{"compound": "ordered Ga0.5Al0.5Sb0.75As0.25", "space_group": "R3m, no. 160", "method": "GGA-PBE", "E_f [eV atom⁻¹]": -0.19}
{"compound": "ReMo3S8", "space_group": "P-6m2, no. 187", "method": "GFN1-xTB (tight binding)", "remark": "doubtful: it relaxed to a cell whose proportions differ from the given one's by over 8%", "mean atomic volume [Å³ per atom]": 17.8}
{"compound": "bcc Ga", "space_group": "Im-3m, no. 229", "method": "r2SCAN meta-GGA", "calculated VBM–CBM gap [eV]": 0.00, "experiment": "Ga (phase not stated): band gap = 0 eV (a metal, no gap)"}
{"compound": "PtH4", "space_group": "I4_1md, no. 109", "system": "biaxial ε_∥ = -2%, (001) plane", "method": "GLLB-SC", "calculated smallest direct gap [eV]": 3.675}
{"compound": "Co", "space_group": "Fm-3m, no. 225", "method": "r2SCAN meta-GGA", "DOS within ~0.2 eV of E_F [states/eV per atom]": 0.649, "mean Fermi velocity ⟨v_F⟩ [10⁵ m/s]": 5.397, "DOS spin polarization near E_F [%]": -60.71, "maximum spin magnetic moment on a single atom [μB]": 1.909, "experiment": "Co (cubic close-packed (fcc), nanocrystalline, Fm-3m): ordered moment = 1.8 μB (film, 21.6 nm, for Co, 300 K, SQUID magnetometry)"}
{"compound": "cubic perovskite FeSrO3", "method": "GGA-PBE", "DOS within ~0.2 eV of E_F [states/eV per atom]": 0.227, "DOS spin polarization near E_F [%]": -29.37, "maximum spin magnetic moment on a single atom [μB]": 2.734, "experiment": "ordered moment = 2.7 μB (perovskite, for Fe, 77 K, helical spin structure)"}
{"compound": "TiCaB4C4", "space_group": "P4/m, no. 83", "method": "MACE-MPA-0 (machine-learned potential)", "E_f [eV atom⁻¹]": -0.19}
{"compound": "BiCl", "space_group": "C2/m, no. 12", "method": "rev-vdW-DF2", "mean atomic volume [Å³ per atom]": 31.3}
{"compound": "AgInTe2", "space_group": "R-3m", "method": "GGA-PBEsol", "mass density [g/cm³]": 7.621, "avg. NN distance r_NN [angstrom]": 2.938, "lattice parameter a [angstrom]": 4.206, "unit-cell parameter c [angstrom]": 20.39, "average distance from the Ag site to its 6 nearest neighbors [angstrom]": 2.912, "experiment": "AgInTe2 (chalcopyrite, I-42d): density = 6.12 g/cm³ (X-ray)"}
{"compound": "LiAgN2O4", "space_group": "Cm", "method": "SevenNet-l3i5+D3(BJ) (machine-learned potential)", "E_f [eV atom⁻¹]": -0.58}
{"compound": "GaN", "system": "biaxial ε_∥ = -0.75%, (0001) plane", "method": "GGA-PBEsol", "total (electronic + ionic) dielectric constant": 10.2, "experiment": "unstrained GaN (wurtzite, P63mc): static permittivity = 9"}
{"compound": "AlBaSiH", "space_group": "P3m1, no. 156", "system": "biaxial ε_∥ = +0.5%, (0001) plane", "method": "GGA-PBE", "lattice parameter a [angstrom]": 4.350, "unit-cell parameter c [angstrom]": 5.194, "mass density [g/cm³]": 3.773, "avg. NN distance r_NN [angstrom]": 2.157, "min. Si–1NN distance [angstrom]": 2.545, "first-shell Si bond distance (max.) [angstrom]": 2.545, "experiment": "unstrained AlBaSiH (P3m1): a = 4.309 Å (powder)"}
{"compound": "PtHfS2Se2", "system": "2D sheet, in-plane strain: +0.8%, biaxial", "method": "r2SCAN meta-GGA", "calculated smallest direct gap [eV]": 1.270}
{"compound": "PbGeCl6", "space_group": "P312, no. 149", "method": "PBE+D3(BJ)", "E_f [eV atom⁻¹]": -0.99}
{"compound": "PbGeTi2O6", "space_group": "P4/mmm, no. 123", "method": "DFT-LDA", "m_h* (harmonic average over directions) [m_e]": 0.435}
{"compound": "alpha-Si3N4", "method": "GGA-PBE", "calculated smallest direct gap [eV]": 4.688, "experiment": "optical gap = 5.6 eV (powder, diffuse reflectance edge)"}
{"compound": "2H-SiC", "system": "starting prototype: wurtzite", "method": "PET-OMat-S (machine-learned potential)", "E − E(R3m) [meV per atom]": 5.25}
{"compound": "Fe4Y2Ba6O15", "space_group": "C2, no. 5", "method": "PBE+U", "lattice parameter a [angstrom]": 18.51, "b lattice parameter [angstrom]": 6.044, "unit-cell parameter c [angstrom]": 8.143, "interaxial angle β in the conventional cell [°]": 91.10}
{"compound": "rhombohedral double perovskite TaBiBa2O6", "system": "biaxial ε_∥ = -1.6%, (0001) plane", "method": "GGA-PBEsol", "strain component in the direction normal to (0001) [%]": 1.847}
{"compound": "ordered SbSBr0.25I0.75", "space_group": "Pm, no. 6", "system": "+1% [001] uniaxial strain", "method": "PBE+D3(BJ)", "mean atomic volume [Å³ per atom]": 28.3}
{"compound": "FeCrBP", "space_group": "Pmn2_1, no. 31", "method": "PBE+D2", "DOS within ~0.2 eV of E_F [states/eV per atom]": 0.571, "DOS spin polarization near E_F [%]": -33.87, "maximum spin magnetic moment on a single atom [μB]": 1.147}
{"compound": "ordered In0.5Al1.5O3", "space_group": "Cm, no. 8", "method": "GGA-PBEsol", "CBM effective mass [m_e]": 0.32}
{"compound": "ordered Ga0.5Al0.5As0.5Sb0.5", "space_group": "P3m1, no. 156", "system": "at 1.5 GPa", "method": "GGA-PBE", "calculated smallest direct gap [eV]": 0.210}
{"compound": "Li2BiSbO4", "space_group": "Pmma", "method": "PET-OMAD-S (machine-learned potential)", "mean atomic volume [Å³ per atom]": 13.1}